LDA run on TlInI2 (P4/mmm) finished: cell volume per atom = 33.8 Å³/atom
GGA-PBEsol run on ordered W0.25Mo0.75N (P-6m2), -4.5% [0001] uniaxial strain finished: cell volume per atom = 9.7 Å³/atom
GGA-PBEsol run on ordered In0.5Al0.5P (P-4m2) finished: cell volume per atom = 22.8 Å³/atom
r²SCAN run on β-quartz GeO2 (P6222) finished: cell volume per atom = 16.3 Å³/atom [measured: GeO2 (P42/mnm): volume 9.23 Å³/atom (diffraction)]
SevenNet-0 (machine-learned potential) run on CaO4SrV (I4mm), -2.4% [001] uniaxial strain finished: cell volume per atom = 13.1 Å³/atom
GGA-PBE run on BaMg2 (P63/mmc) finished: cell volume per atom = 33.8 Å³/atom [measured: volume 34.16 Å³/atom (diffraction)]
PET-OMAD-S (machine-learned potential) run on HfN3TiZr (P-6m2), -0.5% (0001) biaxial strain finished: cell volume per atom = 10.7 Å³/atom
GGA-PBEsol run on 2H-AsIn, -1% (0001) biaxial strain finished: cell volume per atom = 27.8 Å³/atom [measured: unstrained AsIn (F-43m): volume 27.79 Å³/atom (diffraction)]
PET-MAD-S 1.6 (machine-learned potential) run on AgF12LiSb2 (R-3m), P = 2.5 GPa finished: cell volume per atom = 16.1 Å³/atom
GGA-PBE run on Bi4NO4Br (C2/m), -1.5% uniaxial strain along [010] finished: cell volume per atom = 19.7 Å³/atom
PET-MAD-S 1.6 (machine-learned potential) run on CdCu2Te4Ti (I-42m), +0.5% [110] uniaxial strain finished: cell volume per atom = 29.0 Å³/atom
r²SCAN run on NbZr2O6 (P-3m1) finished: cell volume per atom = 10.8 Å³/atom
r²SCAN+rVV10 run on Te2Zr (P-3m1) finished: cell volume per atom = 31.0 Å³/atom
SevenNet-l3i5 (machine-learned potential) run on Ba3Hf2O9Sn (P4/mmm), P = 4 GPa finished: cell volume per atom = 14.4 Å³/atom
MACE-MPA-0 (machine-learned potential) run on ordered Mg0.8Cd0.2O (I4/m) finished: cell volume per atom = 10.5 Å³/atom
PET-OMAD-S (machine-learned potential) run on Ge4S2SeTe (Cm) finished: cell volume per atom = 22.1 Å³/atom
GGA-PBE run on Fe3O6Ti (R3) finished: cell volume per atom = 10.3 Å³/atom
GGA-PBE run on Mo4GaTe8 (F-43m) finished: cell volume per atom = 25.5 Å³/atom
GGA-PBEsol run on AlCV2 MAX phase (P63/mmc), +1% [0001] uniaxial strain finished: cell volume per atom = 11.8 Å³/atom
GGA-PBE run on Mo2N4WZr (P2/m), +1% (010) biaxial strain finished: cell volume per atom = 10.8 Å³/atom
PET-MAD-S 1.6 (machine-learned potential) run on Zr3HfO8 (Pmm2), +3% uniaxial strain along [001] finished: cell volume per atom = 11.5 Å³/atom
PBE+D3(BJ) run on NbSSe (R3m), -1.6% (0001) biaxial strain finished: cell volume per atom = 19.1 Å³/atom
LDA run on Sn2CGe (P-6m2) finished: cell volume per atom = 21.9 Å³/atom
PBE+D3(BJ) run on SnCuO2 (P4mm), at 3 GPa finished: cell volume per atom = 13.8 Å³/atom